{"compound": "yttrium orthoaluminate", "space_group": "Imma", "system": "neutral v_Y center, 40 atoms/cell", "method": "optB88-vdW", "remark": "doubtful", "total spin moment per cell [μB]": 0.001, "largest atomic spin magnetic moment [μB]": 0.001}
{"compound": "Pb2SSe", "space_group": "P4/nmm", "system": "(100) surface, 6.4 Å film", "method": "DFT-r2SCAN", "ionization potential [eV]": 4.69}
{"compound": "β-germanium nitride", "system": "neutral v_Ge center, 28-atom supercell, Ge-rich conditions", "method": "MACE-MPA-0 (machine-learned potential)", "defect formation enthalpy ΔH_f [eV]": 8.64}
{"compound": "B1 magnesium selenide (110) surface", "system": "7.8 Å thick film", "method": "DFT-PBEsol", "remark": "doubtful: it includes the strain energy of another functional's geometry", "surface energy per unit area [J m⁻²]": 0.88}
{"compound": "CoFe (11-20) surface", "space_group": "P-6m2", "system": "8.7 Å thick film", "method": "DFT-PBEsol", "work function [eV]": 4.21}
{"compound": "wurtzite indium arsenide (10-10) surface", "system": "14.9 Å thick film", "method": "DFT-PBE", "ionization potential [eV]": 4.81, "experiment": "InAs (F-43m): ionisation energy 5.3 eV (photoemission threshold)"}
{"compound": "LaRu2P2 (101) surface", "space_group": "I4/mmm", "system": "11.3 Å thick film", "method": "DFT (LDA)", "work function [eV]": 4.88}
{"compound": "Li2SbNbO6", "space_group": "R-3", "system": "(11-20) surface, 10.4 Å film", "method": "rSCAN", "electron affinity χ [eV]": 5.07}
{"compound": "HfNi2Si2", "space_group": "I4/mmm", "system": "(100) surface, 5.6 Å film", "method": "DFT-r2SCAN", "work function [eV]": 4.69}
{"compound": "zinc silicon nitride", "space_group": "R3m", "method": "vdW-DF-cx", "direction-averaged hole mass m_h (harmonic mean) [m0]": 0.556}
{"compound": "K2MnTe2", "space_group": "Ibam", "system": "Sb_Te center, 25% Sb substitution", "method": "LDA+U", "total spin moment per cell [μB]": 9, "largest atomic spin magnetic moment [μB]": 4.294}
{"compound": "hübnerite (manganese tungstate)", "system": "Mo_W center, site fraction 1/4", "method": "PBEsol+U", "total spin moment per cell [μB]": 20, "largest atomic spin magnetic moment [μB]": 4.549}
{"compound": "Ru2GeSi (100) surface", "space_group": "P2_1", "system": "9.5 Å thick film", "method": "DFT-PBE", "calculated band gap E_g [eV]": 0.00, "experiment": "bulk RuSi0.5Ge0.5 (alloy, P213): band gap 0.2 eV (electrical transport)"}
{"compound": "InAl3AsPSb2", "space_group": "Cm", "method": "DFT-PBEsol", "volume [Å³/atom]": 26.4}
{"compound": "Cs2Pb2I5Br", "space_group": "I4/mmm", "method": "DFT-r2SCAN", "remark": "doubtful: the cell and its end members may not have kept one structure", "enthalpy of mixing ΔH_mix from the Pm-3m end members CsPbBr3 and CsPbI3 [meV/atom]": 2.995}
{"compound": "Zr2As3Se", "space_group": "P4mm", "system": "neutral v_Zr center (next to 8 As and 1 Se), 24-atom supercell, referenced to the pure elements", "method": "SCAN", "remark": "doubtful: it includes the strain energy of another functional's geometry", "defect formation enthalpy ΔH_f [eV]": 4.62}
{"compound": "Na3LiS4 (11-20) surface", "space_group": "P-6m2", "system": "10.8 Å thick film", "method": "DFT (LDA)", "electron affinity χ [eV]": 3.22}
{"compound": "WSSe", "space_group": "R3m", "system": "two-dimensional crystal, 1-layer", "method": "DFT (LDA)", "remark": "doubtful", "electron affinity χ [eV]": 4.19}
{"compound": "BiSbSeTe2", "space_group": "Cm", "system": "(010) surface, 6.4 Å film", "method": "DFT-PBEsol", "average nearest-neighbor distance ⟨d_NN⟩ [Å]": 2.764, "height difference between the highest and lowest nuclei in the film [Å]": 4.874, "min. internuclear distance [Å]": 2.514}
{"compound": "CdHgSTe (11-20) surface", "space_group": "P3m1", "system": "4.5 Å thick film", "method": "PET-MAD-S 1.6+D3(BJ) (machine-learned potential)", "surface energy per unit area [J m⁻²]": 0.26}
{"compound": "Nb2W (001) surface", "space_group": "Fmmm", "system": "20.6 Å thick film", "method": "PET-MAD-S 1.6 (machine-learned potential)", "surface energy per unit area [J m⁻²]": 2.14}
{"compound": "zinc-blende GaN", "space_group": "F-43m", "method": "DFT-PBE", "volume [Å³/atom]": 11.8, "experiment": "GaN (P63mc): volume 11.52 Å³/atom (diffraction)"}
{"compound": "GaBAsSb", "space_group": "R3m", "system": "neutral Sb vacancy, 28-atom cell, from the pure elements", "method": "MS2", "remark": "doubtful: it includes the strain energy of another functional's geometry", "defect formation enthalpy ΔH_f [eV]": 4.31}
{"compound": "Cd2STe", "space_group": "P3m1", "system": "Sb_S center, doped with 16.7% antimony, biaxially strained by +3% in the ordered crystal's own (0001) plane", "method": "DFT-r2SCAN", "largest atomic spin magnetic moment [μB]": 0.238}